Within PBEsol, Nb is found to have a density of electronic states g(E) within roughly 0.2 eV on either side of the Fermi level of 1.488 states/eV per atom and an average Fermi velocity of 5.718 10⁵ m/s.

Within PBE, a Ga atom occupying a Si lattice site (next to 1 Co, 6 Ni and 6 Si) in CoNi₃Si₄ in #146 (sublattice concentration 1/16) is found to have a substitution energy of -0.15 eV.

Ga₅As₄Sb(100) surface in #44 (thickness t = 8.1 Å) was studied in PBEsol, where its surface energy γ equals 0.64 J/m^2.

Within PBEsol, FeMoSi₂(001) surface in #4 (thickness t = 4.7 Å) is found to have an average nearest-neighbor distance of 2.382 Å, a geometric slab thickness excluding atomic radii of 3.276 Å and a shortest nearest-neighbor distance of 2.337 Å.

Ni₂GeSi in #25 was studied in PBE, where its lowest optical phonon frequency at Γ (imaginary shown as negative) equals 136.9 cm⁻¹.

Within PBEsol, a neutral Al-site vacancy in Cu₃In₂AlO₆ in #164 (periodic cell with 48 atoms) (remark: doubtful) is found to have a total spin moment m_s of the cell of 2.999 μB.

Within PBEsol, a neutral Sn-on-Si antisite in GeSiCSn in P63mc (32-atom cell, from the pure elements) is found to have a ΔE_f of 1.38 eV.

Nb substituting for Hf in HfTiSi2 in P21/m (1 in 8) was studied in revPBE (remark: doubtful: it includes the strain energy of another functional's geometry), where its substitution energy equals 0.36 eV.

The (100) surface of NaCuSe in P4/nmm (10.1 Å film) was studied in r2SCAN, where its conduction band minimum below the vacuum level equals 3.08 eV.

Pb4SnSe3Te2 in R3m was studied in MACE-MPA-0 (machine-learned potential), where its volume equals 31.7 Å^3/atom.

VO₂(B) was studied in PBE, where its cell length a equals 12.00 Å, its b lattice parameter equals 3.714 Å, its c-axis length equals 6.433 Å, its crystal density equals 4.019 g cm⁻³, its average nearest-neighbor distance equals 1.811 Å and its lattice parameter β (conventional cell) equals 107.0 °. Experimentally, it has a = 12.03, b = 3.69, c = 6.42 Å (powder, on the paper's own axes) and a density of 4.05 g/cm³ (VO2(B)).

Within PBE, a Ta atom occupying a Nb lattice site in NbN in #38 (12.5% Ta doping, -1.2% biaxial strain in the (101̄0) plane) is found to have a cell length a of 2.846 Å, a b lattice parameter of 2.924 Å, a c-axis length of 5.162 Å, a mean distance between the dopant and its 6 nearest neighbours of 2.211 Å and a ΔV_atom/V_atom of -0.030 %.

Within LDA, a two-dimensional crystal of WMoS₂Te₂ in #8 (1 layer thick) (remark: doubtful: it includes the strain energy of another functional's geometry) is found to have a formation energy of -0.57 eV atom⁻¹.

MgO in #216 was studied in rigid-ion Morse (force field), where its ω_max(Γ) of the simulation cell equals 582.6 cm⁻¹.

Within PBEsol, In₃Ga₂As₅(112̄0) surface in #8 (thickness t = 8.4 Å) is found to have a surface energy γ of 0.53 J/m^2.

A two-dimensional crystal of Hf₂ZrSe₆ in #162 (layer count 2) was studied in PBE0@PBE, where its theoretical energy band gap equals 1.81 eV.

Ag₂ZnSiO₄ in #7 was studied in LDA, where its theoretical energy band gap equals 0.51 eV.

Within PBE, Nb4TiN5 in I4/mmm is found to have a volume of 10.6 Å^3/atom.

Within r²SCAN+D3(BJ), HfPtS₄ in #12 is found to have a theoretical energy band gap of 0.77 eV.

TiSnS₄ in #74 was studied in LDA, where its G_VRH equals 26.42 GPa, its Hill-averaged Young's modulus equals 66.54 GPa, its Poisson's ratio ν_H in the Hill approximation equals 0.259, its polycrystalline longitudinal sound velocity equals 4.538 km/s, its isotropic aggregate V_S equals 2.587 km/s and its Debye temperature Θ_D from the average sound velocity equals 311.9 K.

Within HSE06, In₂GaAs₃(100) surface in #119 (thickness t = 6.3 Å) is found to have a valence band maximum below the vacuum level of 5.24 eV.

Within r2SCAN, BaFe₂S₄(100) surface in #87 (thickness t = 3.6 Å) (remark: doubtful: it includes the strain energy of another functional's geometry) is found to have a surface energy γ of 0.32 J/m^2.

Within PBEsol, a (11-20) film of AlBAs2 (about 9 Å thick ({110} on the underlying cubic axes), with Sb for the outermost As) is found to have a conduction band minimum below the vacuum level of 4.40 eV.

A two-dimensional crystal of molybdite (MoO₃) (layer count 2) was studied in rev-vdW-DF2, where its hole effective mass (harmonic mean over directions) equals 1.198 m_e.